Q: What does r2SCAN give for Hf3GeO8 in P2/c, #13?
A: The cell volume per atom is 11 Å^3/atom.

Task: estimate the r2SCAN+rVV10 result for Rb2TeSeS in Cm.
Answer: cell volume per atom 32 Å^3/atom

Task: estimate the r2SCAN+rVV10 result for CeZr2O6 in Immm.
Answer: cell volume per atom 12 Å^3/atom

Task: estimate the r2SCAN result for YAgSn2 in I4/mcm, #140.
Answer: cell volume per atom 24 Å^3/atom

Task: estimate the r2SCAN result for Nb2CN in R-3m, #166.
Answer: cell volume per atom 11 Å^3/atom

Task: estimate the r2SCAN+rVV10 result for Bi2InSe4I in R3m.
Answer: cell volume per atom 30 Å^3/atom

Task: estimate the PBEsol result for MgRh2Si in Fm-3m, #225.
Answer: cell volume per atom 13 Å^3/atom

Q: What does r2SCAN give for cesium tantalate (CsTaO3) in Pm-3m, #221?
A: The cell volume per atom is 14 Å^3/atom.

Task: estimate the r2SCAN result for Rb2MgTiO4 in Cc, #9.
Answer: cell volume per atom 17 Å^3/atom

Q: What does r2SCAN+rVV10 give for BaGe2F in P4/nmm, #129?
A: The cell volume per atom is 22 Å^3/atom.

Q: What does PBEsol give for Li2Th(CN2)3 in P6322?
A: The cell volume per atom is 13 Å^3/atom.

Q: What does r2SCAN give for Cs2LiTaS4 in Fddd, #70?
A: The cell volume per atom is 33 Å^3/atom.

Task: estimate the r2SCAN+rVV10 result for molybdenum monoarsenide (MoAs) in P-6m2, #187.
Answer: cell volume per atom 16 Å^3/atom

Q: What does r2SCAN give for TaFeP in F-43m?
A: The cell volume per atom is 14 Å^3/atom.

Q: What does r2SCAN give for TlGa(BO3)2 in P312, #149?
A: The cell volume per atom is 10 Å^3/atom.

Task: estimate the r2SCAN+rVV10 result for KTa3S6 in R32, #155.
Answer: cell volume per atom 23 Å^3/atom

Q: What does r2SCAN give for BaNi2Ge in P6_3/mmc, #194?
A: The cell volume per atom is 21 Å^3/atom.

Task: estimate the r2SCAN+rVV10 result for Sn2TeSe in P2_1/m, #11.
Answer: cell volume per atom 30 Å^3/atom

Task: estimate the r2SCAN result for LuBi(PO4)2 in P3_221, #154.
Answer: cell volume per atom 14 Å^3/atom

Task: estimate the r2SCAN+rVV10 result for tungsten diselenide (WSe2) in P-6m2, #187.
Answer: cell volume per atom 23 Å^3/atom
Experiment gives WSe2 (P63/mmc) a volume of 20.26 Å³/atom (diffraction).

Task: estimate the r2SCAN result for Ru2Ir7C in P-6m2, #187.
Answer: cell volume per atom 13 Å^3/atom

Q: What does r2SCAN give for LaNiSiH in P-6m2, #187?
A: The cell volume per atom is 15 Å^3/atom.

Q: What does r2SCAN+D3 give for BaPtCl6 in R-3m?
A: The cell volume per atom is 25 Å^3/atom.

Q: What does r2SCAN give for NaHoTi2O6 in Pmc2_1, #26?
A: The cell volume per atom is 11 Å^3/atom.

Task: estimate the r2SCAN result for Ca2Pd3Si in R-3m.
Answer: cell volume per atom 18 Å^3/atom

Task: estimate the r2SCAN result for CaRh2B2N in I4/mmm, #139.
Answer: cell volume per atom 12 Å^3/atom

Task: estimate the r2SCAN+rVV10 result for KH4Cl5 in I-42m, #121.
Answer: cell volume per atom 23 Å^3/atom

Q: What does r2SCAN+rVV10 give for TlGeI2Cl in Pc?
A: The cell volume per atom is 36 Å^3/atom.

Task: estimate the r2SCAN result for AcBiO2Se in Cm, #8.
Answer: cell volume per atom 21 Å^3/atom

Task: estimate the r2SCAN result for KLiO in P4/nmm.
Answer: cell volume per atom 18 Å^3/atom

Q: What does r2SCAN+D4 give for LuHgSeBr in Cmcm, #63?
A: The cell volume per atom is 31 Å^3/atom.

Task: estimate the PBE result for RbMg2Sb2H in P3m1.
Answer: cell volume per atom 30 Å^3/atom